Computed values

Compound; Symmetry; System; Method; Remark; Result; expt.
cubic PdAl2; Fm-3m; -1.5% biaxial strain in the (110) plane; DFT-LDA; -; calculated band gap 0.00 eV; -
cubic palladium(II) chloride; Pa-3; -; HISS; -; DOS within ~0.4 eV of E_F 0.518 states/eV per atom; -
monoclinic RbCr5S8; C2/m; +1% biaxial strain in the (001) plane; r2SCAN meta-GGA; -; "unit-cell parameter a 18.19 Å; unit cell dimension b 3.534 Å; unit cell dimension c 8.722 Å; ρ 3.699 g/cm³; average nearest-neighbor distance ⟨d_NN⟩ 2.452 Å; d_min(S–first shell) 2.360 Å"; RbCr5S8 (C2/m): a = 17.835, b = 3.452, c = 8.654 Å (diffraction, on the paper's own axes)
trigonal LiTiSe2; P-3m1; at 4 GPa; HSE06 hybrid DFT; -; "DOS within ~0.2 eV of E_F 0.359 states/eV per atom; average band velocity magnitude at E_F 5.575 10⁵ m/s"; -
monoclinic Ba2Au2Zn; C2/m; -1.6% biaxial strain in the (001) plane; HSE03; -; DOS within ~0.2 eV of E_F 0.610 states/eV per atom; -
rhombohedral Pb4SnS5; R-3m; -; r2SCAN meta-GGA; doubtful; conduction-band effective mass 0.16 mₑ; -
tetragonal HfFeBC; P4/nmm; +3% biaxial strain in the (001) plane; OFR2; not the ground state; "DOS within ~0.2 eV of E_F 0.310 states/eV per atom; spin polarization near the Fermi level -46.64 %; largest local spin magnetic moment μ_spin 1.444 μB"; -
tetragonal CrPd2Ag; P4/mmm; -; DFT (PBEsol); doubtful: the k-mesh, or the interpolation on it, may be too coarse; "magnetocrystalline anisotropy K per atom (K > 0 for an easy axis) 0.001 meV per atom; E_MCA/V (easy axis positive) 0.009 MJ/m³"; -